Computed values

With GGA-PBEsol, we obtain for the tungsten titanium zirconium sulfide WTiZr2S8 [C2/m] a bulk modulus B0 of 48 GPa.

Calculations on ordered Cd0.75Hg0.25S0.25Te0.75 [R3m] with HSEsol yield a calculated minimum direct energy gap of 0.493 eV.

Calculations on ordered ScAl0.75Ga0.25 [Cm] with r²SCAN (remark: doubtful: the cell and its end members may not have kept one structure) yield an alloy formation enthalpy from the Cmcm parent compounds ScGa and ScAl of 10.63 meV per atom.

With GGA-PBEsol, we obtain for intermetallic Y3ZnHgIn [I4/mmm] a mean atomic volume of 24 Å^3/atom.

Calculations on Au2AsPSe8 [P1] with rVV10 yield a ΔEf of 0.0 eV/atom.

Calculations on intermetallic Ag2Zn3 [R-3m] with HSE yield a calculated band-gap energy of 0.0 eV.

With GGA-PBEsol, we obtain for the rubidium lithium selenide RbLiSe [P4/nmm] (remark: without LO-TO splitting) a highest Γ-point phonon frequency of 358 cm-1.

With PET-OMat-S (machine-learned potential), we obtain for ordered Mg0.75Zn0.25Se [R-3m] a VRH shear modulus G of 30.16 GPa, a Young's modulus (Voigt–Reuss–Hill average) of 77.48 GPa, a single-crystal elastic constant C11 of 105.3 GPa, a single-crystal elastic constant C12 of 41.11 GPa, a single-crystal elastic constant C13 of 33.21 GPa and a single-crystal elastic constant C33 of 113.5 GPa.

Calculations on VGaRu2 [P4/mmm] with GGA-PBEsol yield a single-crystal elastic constant C13 of 188.3 GPa, a single-crystal elastic constant C33 of 401.4 GPa, a single-crystal elastic constant C44 of 118.7 GPa, a ν_VRH of 0.317, an aggregate compressional wave velocity VP of 6.296 km s⁻¹ and a polycrystalline shear wave velocity of 3.258 km s⁻¹.

Calculations on NbZnLaSrO6 [P1] with GGA-PBEsol yield a density ρ of 6.333 g/cm³, a mean nearest-neighbor separation of 2.071 Å, an a of 5.607 Å, a b-axis lattice constant of 5.621 Å, a unit-cell edge length c of 5.625 Å and a mean distance between the strontium site and the 12 closest atoms of 2.835 Å.

With HSE12, we obtain for the thallium niobium oxide TlNbO3 [R3m] a CBM effective mass of 1.16 m₀.

As measured, unstrained Co3W (P63/mmc) has a volume of 11.69 Å³/atom (diffraction). Calculations on D019 Co3W ((0001) plane strained biaxially by -3%) with PET-OMat-S (machine-learned potential) yield a mean atomic volume of 11 Å^3/atom.

With r²SCAN, we obtain for the yttrium silver sulfide YAgS2 [P2/m] a mean atomic volume of 23 Å^3/atom.

With PET-MAD-S 1.6 (machine-learned potential), we obtain for Zn2MgS2Te [Imm2] a VRH shear modulus G of 25.37 GPa, a Young's modulus (Voigt–Reuss–Hill average) of 66.41 GPa, a ν_VRH of 0.309, an aggregate compressional wave velocity VP of 4.743 km s⁻¹, a polycrystalline shear wave velocity of 2.494 km s⁻¹ and a Debye temperature (elastic) of 289.7 K.

With GGA-PBEsol, we obtain for ordered Mg0.25Hg0.25Zn0.5S [P-4m2] an orientationally averaged effective hole mass (harmonic average) of 0.394 m₀, a VRH shear modulus G of 23.66 GPa, a Young's modulus (Voigt–Reuss–Hill average) of 63.60 GPa, a single-crystal elastic constant C11 of 107.3 GPa and a single-crystal elastic constant C12 of 36.74 GPa.

With PBEsol+U, we obtain for TbSBr [P4/nmm] a maximum local spin moment of 5.982 Bohr magnetons.